Calculated properties

tetragonal MgPb<sub>4</sub>SSe<sub>4</sub> (I4/m), under 1.5 GPa | PBEsol | average volume per atom 26 Å^3/atom
tetragonal AuGdOSe (P4/nmm) | PBEsol+U | average volume per atom 18 Å^3/atom
GaSiP (R3m) | r²SCAN | average volume per atom 20 Å^3/atom
trigonal Mo<sub>5</sub>N<sub>3</sub>V (P3m1) | PET-OMAD-S (machine-learned potential) | average volume per atom 11 Å^3/atom
tetragonal CuMnP<sub>2</sub>Y (I-4m2) | SevenNet-0 (machine-learned potential) (remark: not the ground state) | average volume per atom 15 Å^3/atom
CrCoAl (I4mm) | WC | average volume per atom 12 Å^3/atom
BaP2O4H4 (Ccce), -1% uniaxial strain along [001] | r2SCAN+D3(BJ) | average volume per atom 13 Å^3/atom; vs lab value: unstrained BaP2O4H4 (Ccce): volume = 13.64 Å³/atom (296 K, diffraction)
rhombohedral Lu<sub>6</sub>O<sub>12</sub>W (R-3) | HSE06 | average volume per atom 13 Å^3/atom
monoclinic Br<sub>3</sub>Se (Cm), under 1 GPa | HSE06+D3 | average volume per atom 30 Å^3/atom
orthorhombic Ru<sub>7</sub>Ti<sub>2</sub> (Fmmm) | r²SCAN | average volume per atom 15 Å^3/atom
tetragonal Cu<sub>2</sub>InNaSe<sub>4</sub>Ti (P-42m) | HSE06 | average volume per atom 27 Å^3/atom
NaLaTi2O6 (P4/mmm), +1.6% uniaxial strain along [110] | PBEsol | average volume per atom 12 Å^3/atom
rhombohedral P<sub>2</sub>Zn (R3m), (11-20) plane strained biaxially by -1% | PBEsol | average volume per atom 15 Å^3/atom; vs lab value: unstrained P2Zn (P41212): volume = 19.99 Å³/atom (diffraction)
cubic N<sub>2</sub>NaV (Fd-3m) | HSE03 | average volume per atom 17 Å^3/atom
orthorhombic Pb<sub>3</sub>Se<sub>3</sub>SnTe (Amm2), (001) plane strained biaxially by -2% | PBEsol | average volume per atom 28 Å^3/atom
beta-As2Te3 (R-3m), +0.75% biaxial strain in the (0001) plane | PET-OMat-S+D3(BJ) (machine-learned potential) | average volume per atom 27 Å^3/atom; vs lab value: unstrained As2Te3 (C2/m): volume = 28.35 Å³/atom (300 K, diffraction)
tetragonal Cl<sub>2</sub>CrFIn (P4/mmm), spin-parallel state | PBEsol | average volume per atom 20 Å^3/atom
tetragonal GaNi<sub>5</sub>P (P4/mmm), (100) plane strained biaxially by -0.8% | r²SCAN | average volume per atom 11 Å^3/atom
trigonal CGe (P3m1) | PET-MAD-S 1.6+D3(BJ) (machine-learned potential) | average volume per atom 12 Å^3/atom
monoclinic NbSe<sub>3</sub>TeZr (Pm), (001) plane strained biaxially by +3% | rVV10 | average volume per atom 27 Å^3/atom
monoclinic Au<sub>6</sub>HfMn (C2/m) | PBEsol | average volume per atom 17 Å^3/atom
HfZr2Co9 (R-3m), +2% biaxial strain in the (0001) plane | MACE-MPA-0 (machine-learned potential) | average volume per atom 14 Å^3/atom
tetragonal CrNi<sub>6</sub>Sb (P4/mmm), uniaxially strained by +1.6% along [110] | PBEsol | average volume per atom 12 Å^3/atom
hexagonal CIn<sub>2</sub>N<sub>2</sub>O<sub>2</sub> (P6<sub>3</sub>/mmc) | BEEF-vdW | average volume per atom 13 Å^3/atom
L12 Fe<sub>3</sub>Pt (Pm-3m) | r²SCAN | average volume per atom 13 Å^3/atom; vs lab value: volume = 12.97 Å³/atom (diffraction)
Hg2SSe (R3m), R3m order with 38% unlike pairs | Stillinger-Weber (force field) | average volume per atom 27 Å^3/atom
Sr5Ca (P4/mmm) | PBEsol | average volume per atom 49 Å^3/atom
monoclinic Ba<sub>2</sub>PbZn<sub>2</sub> (C2/c) | r²SCAN | average volume per atom 32 Å^3/atom
tetragonal InPt<sub>2</sub> (I4/mmm), under 15 GPa | PET-MAD-S 1.6 (machine-learned potential) | average volume per atom 16 Å^3/atom
tetragonal Fe<sub>2</sub>MnPd<sub>2</sub>Pt (P4mm) | PBEsol | average volume per atom 14 Å^3/atom
tetragonal MoNb<sub>3</sub>W<sub>4</sub> (P4/mmm), uniaxially strained by -3% along [110] | PET-OMat-S (machine-learned potential) | average volume per atom 17 Å^3/atom
tetragonal As<sub>2</sub>La<sub>2</sub>Ni<sub>2</sub>SiSn (P4mm), (001) plane strained biaxially by -0.5% | PBEsol | average volume per atom 21 Å^3/atom